Computed values

When BiYO<sub>2</sub>Te(100) surface in I4mm, No. 107 (thickness t = 3.9 Å) is calculated with DFT (PBEsol), the electron affinity is 2.75 eV.
In the lab, bulk MgO (Fm-3m) shows a band gap of 7.8 eV. We ran r2SCAN+D4 on B4 MgO(11-20) surface (thickness t = 5.0 Å) and found that its calculated minimum vertical band gap is 3.397 eV.
When Nb3Mo3Al2 in Pmm2 is calculated with DFT (PBEsol), the formation energy is -0.22 eV atom⁻¹.
We ran DFT (PBEsol) on the (001) surface of RuCoAl in Cmcm (4.2 Å film) and found that its density of states N(E) averaged over approximately E<sub>F</sub> ± 0.2 eV is 1.350 states/eV per atom, its spin polarization near E<sub>F</sub> is -24.73 % and its maximum local spin moment is 1.592 μ_B.
In the lab, SiO2 (amorphous) shows an ionisation energy of 9.4 eV. When the (100) surface of stishovite (SiO2) in P42/mnm (12.7 Å film) is calculated with DFT (PBEsol), the ionisation energy is 8.54 eV.
When Fe substituting for Ru in LaRuSi in P4/nmm (1 in 8) is calculated with DFT (PBEsol), the density of states N(E) averaged over approximately E<sub>F</sub> ± 0.4 eV is 0.689 states/eV per atom.
When ScTaGe<sub>4</sub>(110) surface in F222, No. 22 (thickness t = 6.7 Å) is calculated with PET-OMat-S (machine-learned potential), the surface formation energy is 1.18 J m⁻².
Measurements on InP (P63mc) find a band gap of 1.42 eV (nanostructure, 300 K, photoluminescence). We ran DFT (PBE) on wurtzite InP(10-10) surface in P6<sub>3</sub>mc, No. 186 (thickness t = 10.7 Å) and found that its calculated band gap E<sub>g</sub> is 1.29 eV.